| crystal | space group | case | method | result | measured |
|---|---|---|---|---|---|
| CsBe₂BS₄ (100) surface | #46 | - | r2SCAN+rVV10 | specific surface energy 0.37 J m-2 | - |
| SrNiSi | Pnma | (001) surface, no spin | DFT-r2SCAN | specific surface energy 0.69 J m-2 | - |
| Si-face 3C-SiC(111) terminated with 2/3 Cl and 1/3 F under +2.5% strain | - | - | Our DFT code (LDA) | E_graft -0.850 eV per site; surface electron affinity 5.86 eV | - |
| H₂N–Si–O–Si(O)(O)–Br dimer under +1% strain | - | - | VASP (PBE, initial state) | O 1s BE shift -0.33 eV; Si 2p binding energy shift of the right atom 2.07 eV | - |
| cesium indium bromide (Cs₂In₃Br₉) | #164 | - | r2SCAN+rVV10 | theoretical density 4.74 g/cm3; signed distance to the hull of all other phases (positive above) 34 meV per atom; cohesive energy 2.92 eV/atom | - |
| cesium sodium palladium silicide (CsNaPd₄Si₄) | #38 | (100)-oriented surface, another cut of the same face | DFT-r2SCAN | specific surface energy 0.52 J m-2 | - |
| mercury in Ga₂₁In₁₅N₃₆ of thickness 10 nm | - | - | VASP (PBE+U) | log₁₀ of the Shockley-Read-Hall (SRH) carrier lifetime -4.20 s | - |
| post-perovskite sodium magnesium fluoride | - | - | DFT-r2SCAN | shear modulus G 39 GPa; modulus of elasticity 98 GPa | NaMgF3 (Pnma): shear modulus 46.7 GPa (single crystal, Brillouin spectroscopy) |